Calculated properties

LDA predicts that Mn5Ni (Amm2) (remark: doubtful: it includes the strain energy of another functional's geometry) has a formation energy from the elements of -0.04 eV atom⁻¹.

LDA predicts that HfCdGa2 (P4/mmm) (on the lattice of HfZnGa2) has a density of states N(E) averaged over approximately E_F ± 0.2 eV of 0.286 states/eV per atom and an average Fermi velocity of 8.255 10⁵ m/s.

r2SCAN predicts that CoPdSi2 (P4mm, #99) has a formation energy from the elements of -0.32 eV atom⁻¹.

M05 predicts that K2MgZrSe3S (P1, #1) has a calculated energy band gap of 2.69 eV.

SevenNet-l3i5 (machine-learned potential) predicts that Gd3O (P6322) has a softest optical mode frequency at q = 0 (negative if unstable) of 49.93 cm-1.

r2SCAN+rVV10 gives Ag2TcF6 (P-3m1) (remark: doubtful: the average over energy may be far from the value at the Fermi level itself, and can even change the other way) a density of states N(E) averaged over approximately E_F ± 0.2 eV of 1.642 states/eV per atom.

rVV10 predicts that C5H3BrN2O2 (P1, #1) (4 GPa) has a cell volume per atom of 10.0 Å³ per atom.

PBEsol predicts that HfCoGe (Pnma, #62) (+2.4% equibiaxial strain in (001)) (remark: doubtful: the average over energy may be far from the value at the Fermi level itself, and can even change the other way) has a density of states N(E) averaged over approximately E_F ± 0.4 eV of 0.709 states/eV per atom.

HSE06 gives Sc4RhAu2Ga (R-3m) a cell volume per atom of 18.7 Å³ per atom.

r2SCAN predicts that BaAuCu2 (R-3m, #166) has a density of 8.290 g/cm3, a mean nearest-neighbor separation of 2.706 angstrom, a lattice parameter a of 4.437 angstrom, a c-axis lattice parameter of 16.26 angstrom and a mean bond length between the Au site and its 6 nearest neighbours of 2.586 angstrom.

SevenNet-0 (machine-learned potential) predicts that NbIrCo2 (Amm2, #38) has a G_VRH of 49.63 GPa, a VRH Young's modulus of 138.3 GPa, a Hill-averaged Poisson ratio of 0.394, a longitudinal acoustic velocity (polycrystalline average) of 4.734 km/s, an aggregate shear-wave velocity V_S of 1.982 km/s and a Debye temperature from elastic constants of 282.1 K.

BLYP predicts that V2WFe (Fm-3m, #225) (remark: without LO-TO splitting) has a highest Γ-point phonon frequency of 241 cm-1.

r2SCAN gives Y2InAlN4 (C2/m, #12) a formation energy from the elements of -1.21 eV atom⁻¹.

LDA gives GaNF (C2/m, #12) a cell volume per atom of 15.3 Å³ per atom.

rev-vdW-DF2 predicts that CuRhI6 (C2/m, #12) has a cell volume per atom of 31.6 Å³ per atom.

EAM (force field) gives Co4Ni (Immm, #71) (+1% equibiaxial strain in (100)) a cell volume per atom of 11.8 Å³ per atom.

MACE-MPA-0 (machine-learned potential) predicts that SnGe8C (R3m, #160) (remark: without LO-TO splitting) has a highest Γ-point phonon frequency of 462 cm-1.

AM05 predicts that Mo3PtB4 (Pmmm, #47) has a density of states N(E) averaged over approximately E_F ± 0.2 eV of 0.483 states/eV per atom.

PET-OMat-S (machine-learned potential) gives MoCoNi2Si5 (Imm2, #44) a G_VRH of 49.28 GPa, a VRH Young's modulus of 133.9 GPa, a Hill-averaged Poisson ratio of 0.359, a longitudinal acoustic velocity (polycrystalline average) of 6.332 km/s, an aggregate shear-wave velocity V_S of 2.970 km/s and a Debye temperature from elastic constants of 416.7 K.

PBEsol predicts that K2MgH4 (I4/mmm) has a lattice parameter a of 3.990 angstrom, a c-axis lattice parameter of 13.42 angstrom, a density of 1.657 g/cm3 and a mean nearest-neighbor separation of 2.219 angstrom. Experiment gives it a = 4.036, c = 13.592 Å (diffraction).

PBEsol gives SrPdGa (P-62m) a cell volume per atom of 21.5 Å³ per atom.

r2SCAN gives Os3Ge (Pm-3m) (on the lattice of Fe3Ge) a density of states N(E) averaged over approximately E_F ± 0.2 eV of 1.392 states/eV per atom and an average Fermi velocity of 3.453 10⁵ m/s.

HSE06 predicts that Sr2CdPBi (P4/mmm) has a calculated energy band gap of 0.00 eV.

PET-OMat-S (machine-learned potential) predicts that Mg3Cd3Se5Te (P3m1, #156) has a cell volume per atom of 29.4 Å³ per atom.

r2SCAN predicts that BaSi7P10 (P1, #1) (+1.6% biaxial (001) strain at constant perpendicular cell length) has a m_e* of 0.37 m₀.

MS-B86bl predicts that C40 vanadium disilicide (P6222, #180) (-0.5% equibiaxial strain in (11-20)) has a density of states N(E) averaged over approximately E_F ± 0.2 eV of 0.551 states/eV per atom, an elastic strain energy of 0.910 meV per atom and an average of the two in-plane principal stresses (tension taken as positive) of -2.507 GPa.

HSE06 predicts that B8 magnesium telluride (+2% strain applied along the [11-20] axis) has a m_e* of 0.27 m₀.

PET-MAD-S 1.6+D3(BJ) (machine-learned potential) predicts that C26H10F4S4 (P21/c) (at 1 GPa) has a cell volume per atom of 10.6 Å³ per atom. As measured, C26H10F4S4 (P21/c) at ambient pressure has a volume of 11.46 Å³/atom (113 K, diffraction).

GFN1-xTB (tight binding) predicts that B4N2PSb (Cm, #8) (-1% equibiaxial strain in (100)) has a calculated energy band gap of 0.00 eV.

HSE06 gives TiFe2Si3 (Cmmm, #65) a calculated energy band gap of 0.00 eV.

PBEsol predicts that Mg2PdCu3 (R-3m, #166) (using the Mg2NiCu3 cell parameters) has a calculated energy band gap of 0.00 eV.

SCAN+rVV10 gives ordered Zn0.5Hg0.5Se (P21/m, #11) (using the ZnHgS2 cell parameters) a calculated minimum vertical band gap of 0.581 eV.